Computed values

* indium(III) phosphide (InP): revPBE+D3 (remark: without LO-TO splitting) maximum zone-center phonon frequency (no LO-TO splitting) 302 cm^-1 [experimental value: highest zone-centre phonon 305 cm⁻¹ (zinc blende, single crystal, 300 K, Raman scattering)]
* rock-salt rubidium fluoride: rVV10 (remark: without LO-TO splitting) maximum zone-center phonon frequency (no LO-TO splitting) 165 cm^-1 [experimental value: highest zone-centre phonon 156 cm⁻¹ (far-infrared reflection)]
* triniobium octabromide (Nb3Br8) (R-3m, #166): optB88-vdW (remark: without LO-TO splitting) maximum zone-center phonon frequency (no LO-TO splitting) 297 cm^-1 [experimental value: highest zone-centre phonon 310 cm⁻¹ (300 K, polarized Raman scattering)]
* ZnWO4 (P2/c): PET-OMAD, harmonic, on a structure that the potential relaxed and DFT didn't (remark: without LO-TO splitting) maximum zone-center phonon frequency (no LO-TO splitting) 876 cm^-1 [experimental value: highest zone-centre phonon 906.9 cm⁻¹ (wolframite, highest Raman-active mode (Ag); infrared modes not listed, Raman spectroscopy)]
* normal spinel magnesium aluminum oxide: vdW-DF-cx (remark: without LO-TO splitting) maximum zone-center phonon frequency (no LO-TO splitting) 745 cm^-1 [experimental value: highest zone-centre phonon 768 cm⁻¹ (cubic spinel, single crystal, confocal Raman)]
* Ti2InC MAX phase: LDA (remark: without LO-TO splitting) maximum zone-center phonon frequency (no LO-TO splitting) 665 cm^-1
* rock-salt potassium bromide (Fm-3m, #225): BEEF-vdW (remark: without LO-TO splitting) maximum zone-center phonon frequency (no LO-TO splitting) 106 cm^-1 [experimental value: KBr (Fm-3m): highest zone-centre phonon 115 cm⁻¹ (film, far-infrared transmission)]
* Nb2AlC MAX phase (P63/mmc, #194): LDA (remark: without LO-TO splitting) maximum zone-center phonon frequency (no LO-TO splitting) 663 cm^-1
* galena (PbS) (Fm-3m): revPBE+D3 (remark: without LO-TO splitting) maximum zone-center phonon frequency (no LO-TO splitting) 83 cm^-1 [experimental value: highest zone-centre phonon 65 cm⁻¹ (at 300 K)]
* orthorhombic NGO: MS2 (remark: without LO-TO splitting) maximum zone-center phonon frequency (no LO-TO splitting) 675 cm^-1
* NaCl-type indium(II) telluride: optB86b-vdW (remark: without LO-TO splitting) maximum zone-center phonon frequency (no LO-TO splitting) 87 cm^-1
* gurimite (barium orthovanadate): PBE0 (remark: without LO-TO splitting) maximum zone-center phonon frequency (no LO-TO splitting) 900 cm^-1
* matlockite-type bismuthyl bromide: RPBE (remark: it relaxed far from the starting structure; without LO-TO splitting) maximum zone-center phonon frequency (no LO-TO splitting) 460 cm^-1
* rutile-type manganese difluoride: r2SCAN (remark: without LO-TO splitting) maximum zone-center phonon frequency (no LO-TO splitting) 476 cm^-1 [experimental value: highest zone-centre phonon 476 cm⁻¹ (rutile, single crystal, 298 K, B2g, highest Raman-active mode; infrared modes not listed, Raman scattering)]
* matlockite-type bismuthyl iodide: B3LYP (remark: it relaxed far from the starting structure; without LO-TO splitting) maximum zone-center phonon frequency (no LO-TO splitting) 474 cm^-1
* chalcopyrite copper iron disulfide: PBEsol, harmonic, on the crystal relaxed again in that (remark: without LO-TO splitting) maximum zone-center phonon frequency (no LO-TO splitting) 389 cm^-1